First-principles data

formula, symmetry, theory, r2SCAN volume at 300 K including vibrational effects [Å^3/atom], experiment
La2Al2Pb3, C2/m, "r²SCAN, at 300 K with vibrations", 29.49, -
half-Heusler TiNiSb, -, "r²SCAN, at 300 K with vibrations", 17.45, volume 16.87 Å³/atom (diffraction)
Gd3YO6, Ia-3, "r²SCAN, at 300 K with vibrations", 15.68, -
G-phase Sc6Ni16Ge7, -, "r²SCAN, at 300 K with vibrations", 13.45, -
Sm2Ir2Cu, Immm, "r²SCAN, at 300 K with vibrations", 20.34, -
Fe3Co4Al, P4/mmm, "r²SCAN, at 300 K with vibrations", 11.55, -
CaAs2O6, P-31m, "r²SCAN, at 300 K with vibrations", 11.61, -
MnSn2, I4/mcm, "r²SCAN, at 300 K with vibrations", 21.56, volume 20.13 Å³/atom (diffraction)
TiMoB2, Amm2, "r²SCAN, at 300 K with vibrations", 10.35, -
Hf3BN2, Cmcm, "r²SCAN, at 300 K with vibrations", 12.12, -
Li4Ca3Si2N6, C2/m, "r²SCAN, at 300 K with vibrations", 11.31, -
Nb3S2, I4/mmm, "r²SCAN+rVV10, at 300 K with vibrations", 17.33, -
Th3P4-type Nd3S4, -, "r²SCAN, at 300 K with vibrations", 23.09, volume 22.13 Å³/atom (diffraction)
orthorhombic Ba2SiO4, Pnma, "r²SCAN, at 300 K with vibrations", 16.25, volume 15.84 Å³/atom (diffraction)
ilmenite-type MgTiO3, -, "r²SCAN, at 300 K with vibrations", 10.36, volume 10.25 Å³/atom (diffraction)
Fe3Ni2, I4/mmm, "r²SCAN, at 300 K with vibrations", 11.49, -
AlB2, P6/mmm, "r²SCAN, at 300 K with vibrations", 8.61, -
Sc2Hf2N3, C2/m, "r²SCAN, at 300 K with vibrations", 13.34, -
Cr2AlC MAX phase, P63/mmc, "r²SCAN, at 300 K with vibrations", 11.42, -
CaHfN2, R-3m, "r²SCAN, at 300 K with vibrations", 13.14, -
half-Heusler FeTiTe, -, "r²SCAN, at 300 K with vibrations", 16.78, -
B20 CoSi, P213, "r²SCAN, at 300 K with vibrations", 10.64, -
Ca4Bi3, I-43d, "r²SCAN+rVV10, at 300 K with vibrations", 32.06, -
La3PbC, Pm-3m, "r²SCAN, at 300 K with vibrations", 28.98, -
La2Al2Si3, C2/m, "r²SCAN, at 300 K with vibrations", 23.45, -
Ca3ZnAl4O10, Pca21, "r²SCAN, at 300 K with vibrations", 12.89, -
AlSiP3, Pnma, "r²SCAN, at 300 K with vibrations", 17.95, volume 17.61 Å³/atom (diffraction)
Zn3Cr3O8, R-3m, "r²SCAN, at 300 K with vibrations", 10.44, -
MgZr2O5, Cmcm, "r²SCAN, at 300 K with vibrations", 13.61, -
cubic Laves phase LaAl2, Fd-3m, "r²SCAN, at 300 K with vibrations", 22.69, -
TmMnGe, Pnma, "r²SCAN, at 300 K with vibrations", 19.37, volume 18.95 Å³/atom (diffraction)
PrRuO3, Pnma, "r²SCAN, at 300 K with vibrations", 12.52, -